rubidium bisulfide in Cmcm, No. 63 was studied in r²SCAN (remark: without LO-TO splitting), where its highest optical phonon frequency at Γ equals 2637 cm^-1. Within PET-MAD-S 1.6 (machine-learned potential), Ag1 Cd2 Y3 in P4/mmm, No. 123 (remark: without LO-TO splitting) is found to have a highest optical phonon frequency at Γ of 153 cm^-1. calcium fluosilicate in Fm-3m, No. 225 was studied in AM05 (remark: without LO-TO splitting), where its highest optical phonon frequency at Γ equals 704 cm^-1. Co1 N2 Ti4 Zn1 in Amm2, No. 38 was studied in PET-OMat-S (machine-learned potential) (remark: without LO-TO splitting), where its highest optical phonon frequency at Γ equals 598 cm^-1. Cu1 Mg1 Pt1 Sc1 in F-43m, No. 216 was studied in GGA-PBEsol (remark: without LO-TO splitting), where its highest optical phonon frequency at Γ equals 287 cm^-1. ordered Ga0.5Al0.5Te in Pnma, No. 62 was studied in GGA-PBEsol (remark: without LO-TO splitting), where its highest optical phonon frequency at Γ equals 343 cm^-1. Within r²SCAN, B6 Sc2 Ti1 in P6/mmm, No. 191 (remark: without LO-TO splitting) is found to have a highest optical phonon frequency at Γ of 846 cm^-1. Within r²SCAN, Mn1 W3 in Cmmm, No. 65 (remark: without LO-TO splitting) is found to have a highest optical phonon frequency at Γ of 252 cm^-1. ScPdCuGe2 in I-4m2 was studied in HSE (remark: without LO-TO splitting), where its highest optical phonon frequency at Γ equals 305 cm^-1. Within MACE-MPA-0 (machine-learned potential), Cd1 La2 Si1 in Fm-3m, No. 225 (remark: without LO-TO splitting) is found to have a highest optical phonon frequency at Γ of 166 cm^-1. Within HSE, Cs5F4I in C2/m (remark: without LO-TO splitting) is found to have a highest optical phonon frequency at Γ of 201 cm^-1. Co3 Cu1 Ta2 in R-3m, No. 166 was studied in EAM (force field) (remark: without LO-TO splitting), where its highest optical phonon frequency at Γ equals 415 cm^-1. Within PET-OMat-S (machine-learned potential), As1 P2 Se1 Y4 in P2/m, No. 10 (ε_biax = -0.75% in the (001) plane) (remark: without LO-TO splitting) is found to have a highest optical phonon frequency at Γ of 298 cm^-1. Si2 Ti2 V1 in P4/mbm, No. 127 (ε_[110] = -0.5%, uniaxial) was studied in MACE-MPA-0 (machine-learned potential) (remark: without LO-TO splitting), where its highest optical phonon frequency at Γ equals 423 cm^-1. Ag2 Co1 Se4 Sn1 in I-4, No. 82 was studied in PET-OMat-S (machine-learned potential) (remark: not the ground state; without LO-TO splitting), where its highest optical phonon frequency at Γ equals 232 cm^-1. Al3 Co4 Sn1 in P4/mmm, No. 123 (lattice parameters set to Co4Al3Ge values) was studied in MACE-MPA-0 (machine-learned potential) (remark: without LO-TO splitting), where its highest optical phonon frequency at Γ equals 439 cm^-1. Within HSE06+D3(BJ), β-divanadium pentoxide (remark: without LO-TO splitting) is found to have a highest optical phonon frequency at Γ of 1160 cm^-1. In the lab, V2O5 (P21/m) shows a highest zone-centre phonon of 1017 cm⁻¹ (powder, Raman spectroscopy). Ag1 Cl6 Cs2 Rh1 in Fm-3m, No. 225 (lattice parameters set to Cs2KRhCl6 values) was studied in r²SCAN (remark: without LO-TO splitting), where its highest optical phonon frequency at Γ equals 261 cm^-1. Ge1 S5 Sb2 Sn1 in R3m, No. 160 was studied in r2SCAN+rVV10 (remark: without LO-TO splitting), where its highest optical phonon frequency at Γ equals 304 cm^-1. ordered Ta0.25Nb0.75As0.5P0.5 in Cm, No. 8 (ε_biax = -3.6% in the (001) plane) was studied in GGA-PBEsol (remark: without LO-TO splitting), where its highest optical phonon frequency at Γ equals 424 cm^-1. Cd2 Mg3 O6 Zn1 in P1, No. 1 was studied in GGA-PBEsol (remark: without LO-TO splitting), where its highest optical phonon frequency at Γ equals 549 cm^-1. Within PET-OMat-S (machine-learned potential), N1 Ti6 in P-31m, No. 162 ((0001) biaxial strain, ε∥ = +1.5%, ε⊥ = 0) (remark: without LO-TO splitting) is found to have a highest optical phonon frequency at Γ of 526 cm^-1. Within r2SCAN+rVV10, chromium(VI) fluoride in R-3, No. 148 (at a pressure of 4 GPa) (remark: without LO-TO splitting) is found to have a highest optical phonon frequency at Γ of 729 cm^-1. Mg2CdZn3O6 in P3m1 (+1.6% biaxial strain in the (10-10) plane) was studied in r²SCAN (remark: without LO-TO splitting), where its highest optical phonon frequency at Γ equals 623 cm^-1. Within MACE-MPA-0 (machine-learned potential), Ag2 Co1 In1 Pd1 in P3m1, No. 156 (ε_biax = +0.8% in the (0001) plane) (remark: without LO-TO splitting) is found to have a highest optical phonon frequency at Γ of 184 cm^-1. Within GGA-PBEsol, ordered Al0.75In0.25As in P-43m, No. 215 (at a pressure of 3 GPa) (remark: without LO-TO splitting) is found to have a highest optical phonon frequency at Γ of 376 cm^-1. Li2 Se3 Si1 in Cc, No. 9 was studied in r²SCAN (remark: without LO-TO splitting), where its highest optical phonon frequency at Γ equals 480 cm^-1. Within r²SCAN, Ag1 As1 Cl6 Rb1 in C2, No. 5 (remark: without LO-TO splitting) is found to have a highest optical phonon frequency at Γ of 300 cm^-1. ordered AlP0.5Sb0.5 in R-3m, No. 166 was studied in GGA-PBEsol (remark: without LO-TO splitting), where its highest optical phonon frequency at Γ equals 308 cm^-1. Within MEAM (force field), Al2 Fe7 in P-3m1, No. 164 (at a pressure of 6 GPa) (remark: without LO-TO splitting) is found to have a highest optical phonon frequency at Γ of 368 cm^-1. Within GGA-PBEsol, ordered In0.25Ga0.5Al0.25As in I-42m, No. 121 (remark: without LO-TO splitting) is found to have a highest optical phonon frequency at Γ of 363 cm^-1. Al4NP2Sb in P-4m2 was studied in HSE03 (remark: without LO-TO splitting), where its highest optical phonon frequency at Γ equals 502 cm^-1.